Computed values

With r2SCAN, we obtain for TiRu (space group P4/nmm, #129) a N(E) within ~0.2 eV of E_F of 0.777 states/eV per atom and a Fermi-surface average of v_F of 3.543 10⁵ m/s.
Calculations on Sn5C (space group P3m1, #156) with PBE yield a N(E) within ~0.2 eV of E_F of 0.274 states/eV per atom.
With r2SCAN, we obtain for Ru2FeSn (space group Fm-3m) a N(E) within ~0.2 eV of E_F of 0.448 states/eV per atom, a Fermi-surface average of v_F of 4.648 10⁵ m/s, a spin polarization near the Fermi level of 21.11 % and a largest on-site spin moment of 3.293 μ_B. Experiment gives it an ordered moment of 3.16 μB (for Fe, at 15 K, by neutron diffraction, on a powder).
With LAK, we obtain for ordered InP0.5Sb0.5 (space group R-3m, #166) (+3% biaxial strain in the (0001) plane, other dimensions held) a N(E) within ~0.2 eV of E_F of 0.457 states/eV per atom and a Fermi-surface average of v_F of 7.525 10⁵ m/s.